Formula & Symmetry & Case & Method & Volume per atom [Å³ per atom] & experiment \\
\hline
Au1 Eu1 Mg2 & No. 63 & - & GGA-PBEsol & 23.8 & - \\
Ac2 Ba2 Br1 I1 O4 & No. 38 & - & MACE-MPA-0 (machine-learned potential) & 27.3 & - \\
O1 Sc1 Y3 & No. 221 & - & SevenNet-l3i5 (machine-learned potential) & 22.3 & - \\
Bi1 Er1 Pt1 & No. 216 & - & rVV10+U & 25.8 & - \\
Cu3 Ga1 In2 O6 & No. 12 & - & r²SCAN & 12.7 & - \\
Ag1 Ba2 La2 Na1 S6 & No. 38 & - & HSE & 26.9 & - \\
niobium & No. 70 & - & r²SCAN & 18.3 & Nb (Im-3m): volume = 18.07 Å³/atom (diffraction) \\
rock-salt barium telluride & No. 225 & under 2 GPa pressure & PET-OMAD-S+D3(BJ) (machine-learned potential) & 38.0 & BaTe (Fm-3m) at ambient pressure: volume = 42.62 Å³/atom (diffraction) \\
3R-niobium disulfide & No. 160 & - & r2SCAN+D3(BJ) & 19.4 & - \\
VReP2 & P-3m1 & - & SOGGA & 13.1 & - \\
Al1 Ga3 In2 N1 P5 & No. 8 & - & GGA-PBEsol & 20.1 & - \\
Ag2 Ca3 Si1 & No. 123 & - & r²SCAN & 24.2 & - \\
As2 K1 Li1 Mg2 & No. 99 & - & PET-OMAD-S (machine-learned potential) & 24.7 & - \\
YCdGa & P63mc & at 4 GPa & HSE & 21.4 & - \\
SnCSi6 & Cm & - & r²SCAN & 18.8 & - \\
Ba2 La2 O2 S2 Se1 & No. 12 & - & GGA-PBEsol & 25.9 & - \\